GGA-PBEsol predicts that the (11-20) surface of CuPt-ordered InGaSb2 (R3m) (4.5 Å film) has a valence band maximum below the vacuum level of 4.86 eV.
GGA-PBEsol predicts that the (11-20) surface of BaCa2S3 (P-3m1) (6.2 Å film) has a valence band maximum below the vacuum level of 3.86 eV.
GGA-PBE predicts that a two-dimensional (2D) nanosheet of germanium monoselenide has a valence band maximum below the vacuum level of 4.53 eV.
DFT-LDA gives the (11-20) surface of NaNbO3 (R3c) (8.1 Å film) a valence band maximum below the vacuum level of 7.48 eV.
GGA-PBEsol predicts that a (100) film of Cu3In2AlO6 (about 14 Å thick (on the ordered crystal's own axes)) has a valence band maximum below the vacuum level of 5.74 eV.
revPBE predicts that a two-dimensional (2D) nanosheet of cobalt dichloride (P-3m1) (number of layers: 2) has a valence band maximum below the vacuum level of 5.82 eV.
DFT-LDA predicts that the (110) facet of α-copper indium selenide (8.3 Å thick film) has a valence band maximum below the vacuum level of 5.09 eV. In experiments on CuInSe2 (I-42d), the ionisation energy is 5.65 eV (single crystal, (011) face, photoelectron spectroscopy).
vdW-DF-cx predicts that the (100) surface of HfO2 (P42/nmc) (7.1 Å film) has a valence band maximum below the vacuum level of 5.73 eV.
GGA-PBE gives a (11-20)-oriented film of ordered Cs0.5K0.5Br (thickness ≈ 7 Å) a valence band maximum below the vacuum level of 5.41 eV.
GGA-PBE gives the (10-10) facet of mercuric sulfide (P63mc) (10.8 Å thick film) a valence band maximum below the vacuum level of 5.00 eV. Experiment gives HgS (phase not stated) an ionisation energy of 5.9 eV (photoelectric threshold).
r2SCAN meta-GGA gives the (110) surface of zinc-blende GaSb (F-43m) (6.5 Å film) a valence band maximum below the vacuum level of 4.80 eV. Measurements on it find an ionisation energy of 4.76 eV (single crystal, (110) face, photoelectric threshold).
optB88-vdW predicts that a two-dimensional (2D) nanosheet of ordered W0.5Mo0.5SSe (Cm) (number of layers: 2) (remark: doubtful) has a valence band maximum below the vacuum level of 5.43 eV.